Calculated properties

Formula & Symmetry & Case & Method & Remark & Result & lab value \\
\hline
tetragonal potassium bifluoride & - & +1.5% [100] uniaxial strain, lateral dimensions fixed & DFT-PBE & - & static dielectric constant ε0 6.8 & - \\
Sn2CGe & Pmm2 & - & DFT-PBEsol & doubtful: it relaxed to a cell whose proportions differ from the given one's by over 8% & electronic density of states near the Fermi level (within about 0.2 eV) 0.295 states/eV per atom & - \\
tetragonal NbZrO4 & P-4m2 & - & SevenNet-0 (machine-learned potential) & - & volume per atom 11.4 A^3/atom & - \\
zinc-blende InP & F-43m & +1.6% uniaxial strain along [001] & PET-OMat-S+D3(BJ) (machine-learned potential) & - & volume per atom 25.7 A^3/atom & unstrained InP (F-43m): volume = 25.41 Å³/atom (diffraction) \\
rhombohedral BiInO3 (bismuth indate) & R32 & +0.75% shear, axes [1-100] and [11-20] & DFT-PBEsol & - & E(ε) − E(0) 0.121 meV per atom; shear stress component 0.366 GPa & - \\
InAlAsSb & Pmm2 & +2.4% uniaxial strain along [001] & DFT-PBEsol & doubtful: the gap is so narrow that the bands may be crossed or inverted & calculated minimum direct band gap 0.064 eV & - \\
CdI2 & - & sheet, -2% biaxial strain in its plane & DFT-PBE & - & direction-averaged hole mass mh (harmonic mean) 0.705 m0; E(ε) − E(0) 4.896 meV per atom; mean in-plane 2D stress (positive = tensile) -0.719 N/m & - \\
monoclinic Hf3NbN4 & C2/m & -1.2% biaxial strain parallel to (010) & DFT-PBEsol & - & volume per atom 11.0 A^3/atom & - \\
tetragonal YTaO4 (yttrium tantalate) & P-4m2 & under 4.5 GPa pressure & DFT-PBEsol & - & direction-averaged hole mass mh (harmonic mean) 1.290 m0 & - \\
trigonal MgHg2SeTe2 & P3m1 & +0.75% shear, axes [0001] and [11-20] & DFT-r2SCAN & - & average distance from each atom to its closest neighbor 2.716 Å; shortest center-to-vertex distance in the Te coordination polyhedron 2.781 Å; largest Te–ligand distance in the first coordination shell 2.838 Å & - \\
trigonal CuBiSbCl & P3m1 & under 2 GPa pressure & GLLB-SC & doubtful & direction-averaged hole mass mh (harmonic mean) 0.192 m0 & - \\
orthorhombic HfSnO4 & Cmmm & uniaxial [001] strain of +1% & PET-OMat-S (machine-learned potential) & - & volume per atom 12.7 A^3/atom & - \\
CaZnBr4 & - & sheet & DFT-PBE & - & VBM depth below vacuum 7.30 eV & - \\
tetragonal ZrGeO4 (zirconium germanate) & I-4m2 & - & PBEsol+D3(BJ)-ATM & - & G_VRH 54.61 GPa; Hill Young's modulus EH 149.2 GPa; elastic stiffness coefficient c11 317.6 GPa; elastic stiffness coefficient c12 103.7 GPa; elastic stiffness coefficient c13 140.6 GPa & - \\
orthorhombic HfSn3O8 & Pmmm & - & DFT-r2SCAN & - & calculated minimum direct band gap 1.571 eV & - \\
trigonal Ga2AlN3 & P3m1 & +4.5% shear, axes [1-100] and [0001] & GLLB-SC & - & calculated minimum direct band gap 3.440 eV & Ga2AlN3 (alloy, P63mc): band gap = 4.09 eV (film, photoluminescence peak) \\
zinc-blende indium antimonide & - & - & MACE-MPA-0+D3(BJ) (machine-learned potential) & - & hardness (Vickers, empirical estimate) 2.555 GPa; longitudinal wave speed cL in a polycrystal 3.454 km s⁻¹; aggregate shear-wave velocity VS 1.730 km s⁻¹; θD from the mean sound velocity 177.1 K & microindentation hardness = 225 kgf/mm², longitudinal speed of sound = 3.4 km/s, transverse speed of sound = 1.91 km/s (293 K), Debye temperature = 203 K (referred to 0 K) \\
hexagonal InY6Li & P-6m2 & - & vdW-DF2 & - & bulk elastic modulus 38 GPa & - \\
tetragonal Pb2ZrTiO6 (PZT 50/50) & P4mm & - & DFT-PBEsol & - & lowest optical-branch frequency at the BZ center (negative for an imaginary mode) -32.95 1/cm; average high-frequency dielectric constant 6.736; orientationally averaged refractive index in the long-wavelength limit 2.595; refractive index difference ne − no -0.082 & PbZr0.5Ti0.5O3 (alloy, P4mm): refractive index = 2.54 (film, ellipsometry at 633 nm); PbZr0.5Ti0.5O3 (perovskite, P4mm): electronic permittivity = 5.64 (film, spectroscopic ellipsometry) \\
Ta2SiN & P4/mmm & - & DFT-PBE & - & electronic density of states near the Fermi level (within about 0.2 eV) 0.528 states/eV per atom; average vF 6.316 10⁵ m/s & - \\
tetragonal Sr2TiRuO6 & P4/mmm & - & DFT-PBEsol & - & electronic density of states near the Fermi level (within about 0.2 eV) 0.362 states/eV per atom; degree of spin polarisation around EF 16.56 %; maximum spin magnetic moment on a single atom 0.367 Bohr magnetons & - \\
VWSb2 & P-3m1 & - & DFT-PBE & - & magnetic moment per atom 0.22 μB/atom & - \\
SrCaRu2O6 & P4/mmm & at 4 GPa & DFT-PBEsol & - & lattice constant a 3.864 Å; lattice parameter c 7.724 Å; volumetric mass density 6.132 g/cm^3; average distance from each atom to its closest neighbor 2.085 Å; shortest center-to-vertex distance in the O coordination polyhedron 1.917 Å; largest O–ligand distance in the first coordination shell 1.945 Å & - \\
monoclinic Hf2ZrTiO8 & Pm & +3% biaxial strain parallel to (010) & DFT-PBE & doubtful & electron effective mass 4.18 m0 & - \\
Hg5S2Se2Te & I-4m2 & - & PET-OMat-S (machine-learned potential) & - & G_VRH 14.03 GPa; Hill Young's modulus EH 37.86 GPa; elastic stiffness coefficient c11 66.58 GPa; elastic stiffness coefficient c12 22.68 GPa; elastic stiffness coefficient c13 37.15 GPa; elastic stiffness coefficient c33 50.43 GPa & - \\
rhombohedral ordered Mg0.2Zn0.8O & R3m & in the CdZn4O5 lattice & DFT-PBE & - & average distance from each atom to its closest neighbor 2.046 Å; ⟨d⟩ from the Mg site to its 4 NNs 2.036 Å & - \\
tetragonal MgLa6In & P4/mmm & in the MgLa6Al lattice & DFT-PBE & - & electronic density of states near the Fermi level (within about 0.2 eV) 1.235 states/eV per atom & - \\
InGaS3 & P63/mmc & - & PET-MAD-S 1.6 (machine-learned potential) & - & lowest optical-branch frequency at the BZ center (negative for an imaginary mode) -142.7 1/cm & - \\
orthorhombic BaSrF2Cl2 & Imma & uniaxial [010] strain of +1% & DFT-PBE & - & direction-averaged hole mass mh (harmonic mean) 1.555 m0; E(ε) − E(0) 0.265 meV per atom; σ_uniaxial (tensile > 0) 0.476 GPa & - \\
monoclinic InAl5N6 & Cm & +2.4% biaxial strain parallel to (100) & DFT-r2SCAN & - & E(ε) − E(0) 14.17 meV per atom; ⟨σ∥⟩ (tension positive) 8.453 GPa & - \\
tetragonal Nb2W2Mo & I4/mmm & +1.5% biaxial strain parallel to (001) & PET-OMat-S (machine-learned potential) & - & E(ε) − E(0) 9.252 meV per atom; ⟨σ∥⟩ (tension positive) 5.777 GPa & - \\
B1 indium nitride & - & - & DFT-r2SCAN & doubtful: it includes the strain energy of another functional's geometry & energy difference ΔE with respect to the wurtzite phase 171.9 meV per atom & - \\